Computed values

L10 NiFe (P4/mmm), +1.5% uniaxial strain along [001]
functional: DFT-PBE
near-Fermi-level density of states (DOS, window half-width ≈ 0.2 eV): 0.631 states/eV per atom
mean Fermi velocity ⟨v_F⟩: 4.631 10⁵ m/s
spin polarisation of the electronic states near the Fermi level: -47.37 %
largest single-site spin moment (m_max): 2.701 Bohr magnetons
E_strain: 1.534 meV per atom
uniaxial tensile stress (negative in compression): 3.180 GPa
observed: unstrained NiFe (alloy, Fm-3m): ordered moment 2.6 μB (for Fe, neutron diffuse scattering)